Computed values

According to BEEF-vdW, tetragonal As1 O4 Sb1 (I41/a) has a mean atomic volume of 12.7 Å3/atom. Experimentally, As1 O4 Sb1 (P21/m) has a volume of 14.65 Å³/atom (diffraction).

At the HSE06 level, orthorhombic Fe1 Ni2 Pt1 (F222) shows a mean atomic volume of 12.7 Å3/atom.